Calculations on Cd2HgSe3 (P-4m2) with DFT (PBEsol) yield a volume of 28.4 Å³/atom.
With r2SCAN+SOC, we obtain for In3NSb2 (P3m1) a volume of 28.1 Å³/atom.
With DFT-LDA, we obtain for Ti$_2$PtNiGe$_2$ (R3m) a volume of 15.6 Å³/atom.
Calculations on TaAg$_2$Ga$_3$ (P4mm) with MACE-MPA-0 (machine-learned potential) yield a volume of 17.3 Å³/atom.
Calculations on LuAg$_2$ (I4/mmm) with DFT (PBEsol) yield a volume of 19.5 Å³/atom.
Calculations on YTaO$_4$ (P4/nbm) with r2SCAN meta-GGA yield a volume of 12.1 Å³/atom. Measurements on YTaO4 (P2/c) find a volume of 12.21 Å³/atom (diffraction).
With r2SCAN meta-GGA, we obtain for V$_2$MoO$_8$ (Cmm2) a volume of 13.1 Å³/atom. When V2MoO8 (Cmm2) is measured, the volume is 13.18 Å³/atom (diffraction).
Calculations on GeSe (R-3m) with BEEF-vdW (remark: doubtful: it relaxed to a cell whose proportions differ from the given one's by over 8%) yield a volume of 27.5 Å³/atom. When GeSe (Pnma) is measured, the volume is 22.57 Å³/atom (diffraction).
With rigid-ion Morse (force field), we obtain for ordered Zn$_2$Sn$_{0.75}$Ge$_{0.25}$O$_4$ (Cm) a volume of 11.0 Å³/atom.
Calculations on TiHfCAs (P6$_3$mc) with r2SCAN meta-GGA yield a volume of 14.6 Å³/atom.
Calculations on GaZn$_2$Ge (R3m) with r2SCAN meta-GGA (remark: doubtful) yield a volume of 17.9 Å³/atom.
Calculations on ordered Mg$_{0.5}$Zn$_{0.5}$Se$_{0.25}$S$_{0.75}$ (C2) with DFT (PBEsol) yield a volume of 21.6 Å³/atom.
With DFT (PBEsol), we obtain for Zn5Cu4 (I4/mmm) (at 4 GPa) a volume of 12.1 Å³/atom.
Calculations on Cd3HgS4 (P-43m) with PET-OMat-S (machine-learned potential) yield a volume of 26.3 Å³/atom.
Calculations on TiNbC$_2$ (R3m) with DFT (PBEsol) yield a volume of 10.7 Å³/atom.
Calculations on Ba$_3$In$_4$O$_9$ (R32) with PBEsol+D3 yield a volume of 15.4 Å³/atom.
Calculations on CsRbTe (F$\bar{4}$3m) with WC yield a volume of 53.7 Å³/atom.
Calculations on ordered GaSb$_{0.5}$P$_{0.5}$ (I$\bar{4}$2d) with HSE06 hybrid DFT yield a volume of 24.2 Å³/atom.
With PET-OMAD-S (machine-learned potential), we obtain for SiO$_2$ (P2$_1$/c) (biaxial ε$_∥$ = -1.6%, (001) plane) a volume of 14.6 Å³/atom. Experiment gives unstrained SiO2 (P3121) a volume of 12.58 Å³/atom (diffraction).
With PET-OMAD-S (machine-learned potential), we obtain for Li2O (Pnma) (-2.4% biaxial strain in the (001) plane) a volume of 7.3 Å³/atom. As measured, unstrained Li2O (Fm-3m) has a volume of 8.26 Å³/atom (diffraction).
With optPBE-vdW, we obtain for Pt2SOTe2 (Cm) a volume of 19.6 Å³/atom.
Calculations on KTl$_2$InF$_4$ (Pm) with DFT (PBEsol) yield a volume of 20.5 Å³/atom.
Calculations on Zr$_3$Ti$_3$MnCo$_2$Pd$_3$ (Cmm2) with BEEF-vdW yield a volume of 16.0 Å³/atom.
With DFT-LDA, we obtain for InGaAlAs$_3$ (C222$_1$) a volume of 23.9 Å³/atom.
Calculations on Pd$_2$GaAl$_2$ (P$\bar{3}$m1) with optB88-vdW yield a volume of 16.5 Å³/atom.
Calculations on V3MoSi2 (Fmm2) with MACE-MPA-0 (machine-learned potential) yield a volume of 13.3 Å³/atom.
Calculations on K$_2$CuBr (Cmcm) with PET-MAD-S 1.6 (machine-learned potential) yield a volume of 34.7 Å³/atom.
Calculations on B2 CuPd with DFT (PBEsol) yield a volume of 13.0 Å³/atom. In experiments on it, the volume is 13.34 Å³/atom (diffraction).
Calculations on MgHg$_5$Se$_4$Te$_2$ (P3m1) (biaxial ε$_∥$ = +2%, (0001) plane) with r2SCAN meta-GGA yield a volume of 31.8 Å³/atom.
Calculations on Ta$_5$Fe (P4/mmm) (biaxial ε$_∥$ = +2.4%, (100) plane) with EAM (force field) yield a volume of 16.8 Å³/atom.
Calculations on Ba$_4$SeS$_3$I$_4$ (C2) with DFT (PBEsol) yield a volume of 35.6 Å³/atom.
With r2SCAN meta-GGA, we obtain for ordered Cd$_{0.5}$Hg$_{0.5}$S (P$\bar{4}$m2) (under an applied pressure of 8 GPa) a volume of 23.1 Å³/atom.